DFT results

* Ca2LaFeO6 [R-3], -2.4% biaxial strain in the (0001) plane: DFT (PBE) lattice constant a 5.729 Å, lattice constant c 13.84 Å, density 4.699 g/cm³, mean distance to the nearest neighbour 2.007 Å, shortest distance from Fe to its first shell of neighbours 1.872 Å, longest distance from Fe to its first shell of neighbours 1.872 Å
* LuIn3 [Pm-3m, No. 221]: WC (remark: doubtful) density of states within about 0.2 eV of the Fermi level 0.412 states/eV per atom, mean Fermi velocity 8.057 10⁵ m/s
* HfZrO4 [P-4m2], -1.5% biaxial strain in the (001) plane: DFT (PBE) strain normal to the (001) plane 0.702 %
* NaPd4Sb2 [R-3m, No. 166]: DFT (PBE) density of states within about 0.2 eV of the Fermi level 0.508 states/eV per atom
* B2 CoAl [Pm-3m]: DFT (PBE) (remark: without LO-TO splitting) highest zone-center phonon frequency 328 cm-1
* Sr2ZrSnO6 [P4/mmm, No. 123]: PET-OMat-S (machine-learned potential) volume 14.2 Å³/atom
* Ta2Ru2IrCo3 [C2/m, No. 12], +1.5% biaxial strain in (001), no Poisson relaxation: DFT (PBEsol) mean distance to the nearest neighbour 2.663 Å, shortest distance from Ru to its first shell of neighbours 2.663 Å, longest distance from Ru to its first shell of neighbours 2.703 Å
* ordered Cs0.5Rb0.5GeCl3 [Pm, No. 6], under uniaxial strain of +1.6% in the [100] direction: DFT (PBE) volume 36.2 Å³/atom
* ordered K0.5Li0.5TaO3 [Pmm2, No. 25]: MACE-MPA-0 (machine-learned potential) shear modulus (Hill average) 77.96 GPa, Young's modulus (Hill average) 197.0 GPa
* ZnB4Ge [Pmmm], at 9 GPa: DFT (r2SCAN) volume 9.1 Å³/atom
* NbMo [Cmmm, No. 65]: SCAN density of states within about 0.2 eV of the Fermi level 0.599 states/eV per atom, mean Fermi velocity 7.804 10⁵ m/s
* Ba3SnTi2O9 [P4/mmm, No. 123]: DFT (r2SCAN) (remark: doubtful) hole mass (harmonic mean over directions) 1.386 m_e
* KAgO [I4/mmm, No. 139], sheared by +1.5% between the [110] and [001] axes: DFT (r2SCAN) energy relative to the unstrained cell 0.145 meV/atom, shear stress 0.131 GPa
* hexagonal-diamond germanium, -2.4% (0001) biaxial strain: GFN1-xTB (tight binding) lowest optical phonon at the zone centre (negative if imaginary) 46.02 cm⁻¹
* chromium disilicide (CrSi2) [I4/mmm, No. 139]: DFT (PBE) shear modulus (Hill average) 171.1 GPa, Young's modulus (Hill average) 397.3 GPa, energy relative to the P6422 structure -12.74 meV/atom, Poisson's ratio (Hill average) 0.161, longitudinal speed of sound in a polycrystal 9.176 km/s, transverse speed of sound in a polycrystal 5.833 km/s; vs expt.: CrSi2 (P6222): shear modulus = 147 GPa, Young's modulus = 354.6 GPa (single crystal), Poisson's ratio = 0.18
* Pb2ZrHfO6 [Pmm2], on the lattice of Pb2ZrTiO6: DFT (PBE) mean distance to the nearest neighbour 2.097 Å, mean distance from the Hf site to its 6 nearest neighbours 2.063 Å